First-principles data

Sn$_{2}$Ge$_{3}$STe$_{4}$ [Cm, no. 8] by LAK → theoretical widest gap in the density of states around E$_{F}$ 0.563 eV, theoretical energy of the lowest unoccupied state relative to the highest occupied state 0.563 eV
CaY$_{8}$(110) slab [I4/mmm, no. 139], 22.6 Å thick by hybrid DFT (HSE06) → E$_{vac}$ − E$_{F}$ 2.75 eV
CsK2Br3 [Immm], (010) surface, 6.9 Å film by hybrid DFT (HSE06) → ionization potential 6.57 eV
Sn$_{2}$HgSeTe$_{2}$ [C2, no. 5] by hybrid DFT (HSE06) → theoretical E$_{gap}$ 0.00 eV
AgCu$_{2}$Zn$_{3}$(110) slab [P4/mmm, no. 123], 4.0 Å thick by DFT (r2SCAN) → average nearest-neighbor distance 2.507 angstrom, z$_{max}$ − z$_{min}$ of the slab's atomic positions 2.220 angstrom, smallest interatomic separation 2.459 angstrom
SrMg$_{2}$CrN$_{4}$ [Pmn2$_{1}$, no. 31], substitutional S on the N site (site 1 of 3), 1 in every 16 substituted by r2SCAN+rVV10 → M$_{tot}$ per cell 1 μB, largest local magnetic moment (spin contribution) 0.780 μB
AlGa3Sb2As2 [Amm2] by DFT (LDA) → V/N 26.7 Å^3/atom
Ti$_{3}$Ga(111) slab [Pm-3m, no. 221], 13.7 Å thick by HISS → E$_{vac}$ − E$_{F}$ 4.32 eV
Hf$_{2}$ZrTiSi$_{8}$ [C222, no. 21], substitutional Al on the Si site (next to 2 Hf, 5 Si, 2 Ti and 1 Zr), with 12.5% aluminum by SCAN → density of electronic states g(E) within roughly 0.4 eV on either side of the Fermi level 0.396 states/eV per atom
CdZnS$_{2}$ [Pna2$_{1}$, no. 33] by vdW-DF2 (remark: doubtful: it includes the strain energy of another functional's geometry) → formation energy per atom -0.82 eV atom⁻¹
LaY$_{2}$Ga$_{6}$ [P-31m, no. 162], substitutional Al on the Ga site, 1 in every 18 substituted by DFT (r2SCAN) → lattice constant a 7.319 angstrom, unit cell dimension c 4.258 angstrom, ⟨d⟩ from the doped site to its 3 NNs 2.449 angstrom, relative change in volume per atom 0.337 %
AgZnGa [P3m1], (11-20) surface, 7.3 Å film by DFT (LDA) → E$_{vac}$ − E$_{F}$ 4.29 eV
HfVCo4 [F-43m], neutral Co vacancy, 24-atom cell by DFT-PBEsol → mean outward relaxation of the nearest neighbours around the defect 0.007 angstrom, displacement d$_{max}$ of the most displaced host atom 0.185 angstrom
Y$_{2}$PdSe [R-3m, no. 166], substitutional Cl on the Se site, 1 in every 7 substituted by DFT-PBEsol (remark: doubtful: this method may have relaxed the cell to another structure than the given one) → density of electronic states g(E) within roughly 0.4 eV on either side of the Fermi level 0.630 states/eV per atom
In$_{2}$AsSb [Pmc2$_{1}$, no. 26] by DFT-PBEsol → V/N 31.3 Å^3/atom
Sr3Ru4Sn4 [I-43m] by hybrid DFT (HSE06) → formation energy per atom -0.37 eV atom⁻¹
Hf$_{3}$TiSe$_{8}$ [P-3m1, no. 164], substitutional As on the Se site (site 3 of 4), 1 in every 24 substituted by rVV10 → energy of substitution 1.48 eV
CoSn$_{2}$ [I4/mcm, no. 140], substitutional Ni on the Co site, 1 in every 8 substituted by DFT (LDA) → density of electronic states g(E) within roughly 0.4 eV on either side of the Fermi level 0.559 states/eV per atom
SrBi$_{2}$O$_{4}$ [C2/m, no. 12] by r2SCAN+D3(BJ) → lattice constant a 19.27 angstrom, cell parameter along the b axis 4.329 angstrom, unit cell dimension c 6.036 angstrom [expt.: a = 19.301, b = 4.356, c = 6.105 Å (X-ray powder diffraction, on the paper's own axes)]
LaScNiP$_{2}$(10-10) slab [P6$_{3}$mc, no. 186], 3.5 Å thick by HISS+SOC (remark: doubtful: this k-mesh is coarse for a metal) → ionization potential 2.85 eV
VW$_{2}$GeSi$_{5}$(100) slab [Fmm2, no. 42], 4.5 Å thick by hybrid DFT (HSE06) (remark: doubtful: it includes the strain energy of another functional's geometry) → E$_{surf}$ 2.26 J m-2
CdHg$_{2}$S$_{3}$ [Cc, no. 9] by r2SCAN+D3(BJ)+SOC (remark: doubtful: it includes the strain energy of another functional's geometry) → formation energy per atom -0.47 eV atom⁻¹
6R-TaSe2 [R3m], Al substituting for Ta (site 1 of 2), 1 in 8 by DFT (LDA) (remark: doubtful: the cells may differ in a second way, such as a distortion that only some of them made, so their differences needn't come from the stated change) → density of electronic states g(E) within roughly 0.4 eV on either side of the Fermi level 0.479 states/eV per atom
Pb$_{2}$MgCdSn$_{2}$Se$_{6}$ [C2, no. 5] by DFT-PBEsol (remark: doubtful: it relaxed to a cell whose proportions differ from the given one's by over 8%) → theoretical E$_{gap}$ 0.07 eV
Pb$_{2}$STe [Pmc2$_{1}$, no. 26], substitutional Bi on the Pb site (6-fold site), 1 in every 16 substituted by PET-OMat-S (machine-learned potential) (remark: doubtful: it relaxed to a cell whose proportions differ from the given one's by over 8%) → energy of substitution 0.81 eV
CaLaPdAu(110) slab [F-43m, no. 216], 7.6 Å thick by rMS-RPBEl (remark: doubtful: it includes the strain energy of another functional's geometry) → E$_{surf}$ 0.71 J m-2
Y2HfP3 [I4/mmm], (110) surface, 13.6 Å film by HSE03 → theoretical E$_{gap}$ 0.00 eV
CdO(101) slab [I4/m, no. 87], 10.4 Å thick by LAK (remark: doubtful: it includes the strain energy of another functional's geometry) → E$_{surf}$ 0.66 J m-2 [expt.: CdO (Fm-3m): mean surface energy = 0.5 J/m² (rough surface enthalpy from heat of dissolution of powder, heat of solution calorimetry)]
TiVPt$_{3}$Si$_{5}$ [P3m1, no. 156], substitutional Ag on the Pt site (site 3 of 3), 1 in every 9 substituted by vdW-DF-C09 (remark: doubtful: it includes the strain energy of another functional's geometry) → energy of substitution 2.83 eV
CsAlTe$_{2}$ [C2/c, no. 15] by DFT-PBEsol → hole eff. mass (directional harmonic avg.) 0.767 m_0, Voigt–Reuss–Hill shear modulus 5.88 GPa, VRH Young's modulus 15.10 GPa, Poisson's ratio ν$_{H}$ in the Hill approximation 0.284, speed of sound (longitudinal, polycrystalline) 2.118 km s⁻¹, transverse acoustic velocity v$_{T}$ in polycrystalline form 1.163 km s⁻¹
TlNiGaF6 [P312] by DFT-PBEsol → V/N 15.8 Å^3/atom
RbNaZnS2 [C2/c], neutral Rb vacancy, 30-atom cell by DFT (r2SCAN) → mean outward relaxation of the nearest neighbours around the defect 0.003 angstrom, displacement d$_{max}$ of the most displaced host atom 0.450 angstrom